DFT results

According to PET-MAD-S 1.6 (machine-learned potential), trigonal CsTlHfF6 (P3m1) (remark: without LO-TO splitting) has a top zone-centre optical mode of 568 cm⁻¹.
At the DFT-PBEsol level, trigonal BiAuPdSn (P3m1) shows a lowest ω_opt(Γ) (< 0 if imaginary) of 69.77 cm⁻¹.
At the GFN1-xTB (tight binding) level, monoclinic Ga5P3As2 (Cm) shows a bulk modulus of 64 GPa.
According to DFT-PBE, monoclinic TaMn3B4 (Pm) has a magnetic moment of 0.22 μB per atom.
At the GFN1-xTB (tight binding) level, orthorhombic Ga4P2AsSb (Pmm2) shows an isotropic shear modulus μ (Hill approximation) of 31.53 GPa, a polycrystalline Young's modulus (Hill) of 81.02 GPa, a Poisson's ratio (Voigt–Reuss–Hill average) of 0.285, a Vickers hardness predicted by an empirical model of 4.761 GPa, a polycrystalline longitudinal elastic wave velocity vl of 4.777 km/s and a shear sound speed (polycrystalline) of 2.620 km/s.
According to DFT-PBEsol, rhombohedral ErTlSe2 (R-3m) has a unit-cell parameter a of 4.121 Å, a c-axis lattice parameter of 22.30 Å, a density of 8.045 g/cm³ and a ⟨dNN⟩ of 2.935 Å. When it is measured, a = 4.107 Å (powder XRD). When ErTlSe2 (monoclinic) is measured, the density is 7.56 g/cm³ (X-ray).
According to DFT (r2SCAN), tetragonal Th2Ag (I4/mcm) has a density of 11.29 g/cm³, a ⟨dNN⟩ of 3.119 Å, a unit-cell parameter a of 7.610 Å, a c-axis lattice parameter of 5.811 Å and a mean bond length between the Ag site and its 2 nearest neighbours of 2.905 Å. Measurements on it find a = 7.56, c = 5.84 Å (CuAl2 type).
According to MACE-MPA-0 (machine-learned potential), LiC (Immm) (+1.5% biaxial strain in the (001) plane) has an average volume per atom of 11.9 Å³/atom. Experiment gives unstrained LiC (Immm) a volume of 11.99 Å³/atom (diffraction).
At the CHGNet 0.3.0+D3(BJ) (machine-learned potential) level, tetragonal strontium zirconium oxide (ε_biax = +2.4% in the (001) plane) shows a total energy per atom referenced to zero strain of 11.79 meV/atom and an average in-plane stress (σxx + σyy)/2 (tensile > 0) of 5.569 GPa.
At the GFN1-xTB (tight binding) level, rhombohedral PbSi3CGe3 (R3m) shows a N(E) within ~0.2 eV of EF of 0.221 states/eV per atom.
At the DFT-PBEsol level, In2ScAlN4 (R3m) (+1% biaxial strain in the (0001) plane, other dimensions held) shows a calculated band gap of 1.52 eV.
At the DFT-PBEsol level, rhombohedral Ag2TaNbO6 (R3) (under 6 GPa) shows an electron band mass of 0.51 m₀.